Crystal; Space group; measured; Functional; Result
Ba2Cu3VS6; No. 15; -; HSE06; formation energy from the elements -1.21 eV/atom
AuInO2; No. 166; -; r2SCAN for the defects, against the other code's G0W0 band edges; "p-type doping limit above the G0W0 VBM -0.42 eV; n-type doping limit below the G0W0 CBM -0.27 eV"
La16CuO16Se3S8; Cm; -; r2SCAN; average volume per atom 20.6 Å³ per atom
Y2PtSe; No. 63; -; HSE06; computed band gap 0.00 eV
cubic double perovskite Ba2YBiO6; -; -; r2SCAN+rVV10; average electron effective mass 0.51 m_0
Li3LaAs2; No. 164; -; HSE06+D3; "computed minimum direct band gap 1.21 eV; computed E_g (with SOC) 0.62 eV; mass density 4.83 g/cm^3; energy above the lowest-energy combination of other phases -41 meV per atom"
BeHgGe2As4; I-4; -; r2SCAN; average volume per atom 22.4 Å³ per atom
ZnCrO4; Cmcm; -; HSE06; computed band gap 3.38 eV
Mo3NiB3; No. 63; -; r2SCAN; average volume per atom 10.2 Å³ per atom
Sc3CuSi2 (102); No. 62; -; r2SCAN+rVV10; work function φ 3.16 eV
Dy3GaO6; No. 36; volume = 13.43 Å³/atom (diffraction); r2SCAN; average volume per atom 13.2 Å³ per atom
HfPtZn2; No. 63; -; r2SCAN; formation energy from the elements -0.68 eV/atom